Calculated properties

GGA-PBEsol predicts that NiAu$_2$CuSn$_2$ intermetallic (Immm) (under 4 GPa) has a N(E) within ~0.2 eV of E$_F$ of 0.408 states/eV per atom. PET-OMAD-S (machine-learned potential) gives Ga$_2$SSe$_2$ (Cm) a lowest optical phonon frequency at Γ (imaginary shown as negative) of 25.57 cm^-1, a Tr(κ$_L$)/3 at 300 K of 4.313 W/m-K and a mean phonon thermal conductivity κ$_{ph}$ at 300 K, excluding phonon-isotope scattering of 4.398 W/m-K. HISS predicts that In$_2$GaAlSe$_4$ (indium gallium aluminum selenide) (C2) (biaxially strained by +1.5% in the (001) plane) has a calculated direct band gap of 2.472 eV. r²SCAN predicts that NaBC (P-6m2) has a formation energy of -0.16 eV/atom. PET-OMAD-S (machine-learned potential) predicts that BaLaRu2Ge2 (P4mm) has a bulk modulus K of 68 GPa. PBEsol+SOC gives Mn$_3$GaN (manganese gallium nitride) (P4/mmm) (remark: not the ground state) a magnetization M of 0.00 μB/atom. r2SCAN-L gives Al$_4$P$_3$Bi (R3m) a N(E) within ~0.2 eV of E$_F$ of 0.095 states/eV per atom. GGA-PBEsol gives La$_2$SbSe (R$\bar{3}$m) a Debye temperature from elastic constants of 245.7 K. HISS predicts that Ga$_7$NP$_3$As$_3$ (R3m) has an electron effective mass of 0.12 m₀. r²SCAN predicts that MgTiZr2C (P4/mmm) has a ρλ figure of merit for c-axis transport of 14.84 10⁻¹⁶ Ω m². TPSS gives Cd$_4$Hg$_2$S$_4$TeSe (P1) a calculated energy band gap of 0.37 eV. CHGNet 0.3.0 (machine-learned potential) gives MgZn$_3$Se$_2$Te$_2$ (P3m1) (under 8 GPa) an atomic volume of 24.1 Å3/atom. GGA-PBEsol predicts that Hf$_2$Mo$_2$C$_3$ (hafnium molybdenum carbide) (I4/mmm) has an electrical resistivity at 300 K of 31.3 uOhm cm. HSE gives Fr$_3$CsBr$_4$Cl$_4$ (Amm2) (remark: doubtful) a m$_h$* (harmonic average over directions) of 1.887 m₀. GGA-PBEsol gives SrAg$_2$PbCl$_6$ (strontium silver lead chloride) (R$\bar{3}$) an electron effective mass of 0.70 m₀. TM gives Ti2CuPdGa2 (P-6m2) a N(E) within ~0.2 eV of E$_F$ of 0.785 states/eV per atom. MS1 predicts that Mg$_3$BN$_3$ (P4/mmm) ([110] axis strained by +2.4%, remaining dimensions unchanged) has a calculated energy band gap of 0.55 eV. DD-RSH-CAM gives Ba$_2$MgCdZn$_2$Se$_6$ (C2/m) (biaxially strained by +0.8% in the (010) plane) a calculated energy band gap of 3.30 eV. LDA gives RuPtP (ruthenium platinum phosphide) (F$\bar{4}$3m) a N(E) within ~0.2 eV of E$_F$ of 0.334 states/eV per atom and a Fermi-surface average of v$_F$ of 8.616 10⁵ m/s. GGA-PBEsol gives TiAuZnSi (titanium gold zinc silicide) (Pmmm) a bulk modulus K of 145 GPa. LDA predicts that Zn$_6$TiO$_8$ (zinc titanium oxide) (Fm$\bar{3}$m) has a calculated energy band gap of 1.43 eV. HSE03 gives HfNbO₄ (I-4m2) (at 8 gigapascals) a N(E) within ~0.2 eV of E$_F$ of 0.572 states/eV per atom. r²SCAN predicts that MgIn$_2$ intermetallic (R32) has a formation energy of -0.05 eV/atom. r2SCAN+D3(BJ) predicts that Zr$_3$S$_2$Se$_2$Te$_2$ (P3m1) has a N(E) within ~0.2 eV of E$_F$ of 0.179 states/eV per atom. SG4 gives MgBe$_2$SeS$_2$ (Cc) (ε_[001] = +2.4%, uniaxial) an energy difference ΔE with respect to the unstrained lattice of 2.890 meV atom⁻¹ and an applied uniaxial stress (σ > 0 for tension) of 2.252 GPa. r²SCAN gives Mg$_5$ZnTe$_6$ (magnesium zinc telluride) (P$\bar{3}$1m) ([0001] axis strained by +2%, remaining dimensions unchanged) a lowest optical phonon frequency at Γ (imaginary shown as negative) of 25.05 cm^-1. GGA-PBEsol gives Ba$_2$BiSbO$_6$ (R$\bar{3}$) (biaxially strained by -2% in the (0001) plane) (remark: without LO-TO splitting) a highest-frequency Γ mode without LO–TO splitting of 681 cm^-1. r²SCAN predicts that Cu$_2$InGaO$_4$ (copper indium gallium oxide) (C2/m) has an electron effective mass of 0.48 m₀. GGA-PBEsol predicts that MnBi$_2$O$_6$ (manganese bismuth oxide) (P$\bar{3}$1m) (remark: not the ground state) has a bulk modulus K of 160 GPa. GGA-PBEsol gives Cd$_2$SnO$_4$ (cadmium tin oxide) (Pbam) (biaxially strained by +1.2% in the (100) plane) an atomic volume of 12.8 Å3/atom. In the lab, unstrained Cd2SnO4 (Pbam) shows a volume of 12.51 Å³/atom (diffraction). SevenNet-0 (machine-learned potential) predicts that RbLiH$_2$Cl$_4$ (I422) has a lowest optical phonon frequency at Γ (imaginary shown as negative) of -671.1 cm^-1. optPBE-vdW predicts that Ti$_3$ZrRu$_4$ intermetallic (Pmmm) has a formation energy of -0.71 eV/atom.